Cu4MnS5 in I-4
functional: DFT (PBEsol)
E_f: -0.35 eV atom⁻¹

Ba4SbBr5 in C2/m
functional: PET-MAD-S 1.6 (machine-learned potential)
E_f: -2.33 eV atom⁻¹

InCuS2 in Pnma
functional: DFT (r2SCAN)
E_f: -0.59 eV atom⁻¹
experimental value: InCuS2 (I-42d): formation enthalpy = -222 kJ/mol (give or take 0.034, from 902 to 1,110 K, by Knudsen-cell mass spectrometry)

BaAsF in Cmcm
functional: optB88-vdW
remark: doubtful: it includes the strain energy of another functional's geometry
E_f: -2.49 eV atom⁻¹

Sn2Sr6O in P-3m1
functional: DFT (r2SCAN)
E_f: -1.11 eV atom⁻¹

Ag3Ca3AsSb2 in P-62m
functional: PET-OMat-S (machine-learned potential)
E_f: -0.69 eV atom⁻¹

Y4BiTe3 in I4/mmm
functional: hybrid DFT (HSE06)
remark: doubtful: it includes the strain energy of another functional's geometry
E_f: -1.45 eV atom⁻¹

GaZn3Y2La2 in R3m
functional: PET-OMat-S (machine-learned potential)
E_f: -0.40 eV atom⁻¹

In3Se4 in R-3m
functional: HSE06+D3(BJ)
remark: doubtful: it includes the strain energy of another functional's geometry
E_f: -0.61 eV atom⁻¹

SnPd2Ag3 in C2
functional: TM
E_f: -0.21 eV atom⁻¹

CdCu2GeSe2S2 in Fmm2
functional: DFT (LDA)
E_f: -0.40 eV atom⁻¹

AlPS4 in C2/m, two-dimensional structure, 1 monolayer
functional: PET-OMat-S+D3(BJ) (machine-learned potential)
E_f: -0.62 eV atom⁻¹

AlPt5 in P-62m
functional: PET-OMat-S (machine-learned potential)
E_f: -0.38 eV atom⁻¹

Co2RuMo3Si3 in P3m1
functional: r2SCAN+rVV10
remark: doubtful: it includes the strain energy of another functional's geometry
E_f: -0.04 eV atom⁻¹

GaZnZr4C2 in P-6m2
functional: DFT (PBEsol)
E_f: -0.67 eV atom⁻¹

Cd8O2SeS5 in Pm
functional: SevenNet-l3i5+D3(BJ) (machine-learned potential)
E_f: -0.74 eV atom⁻¹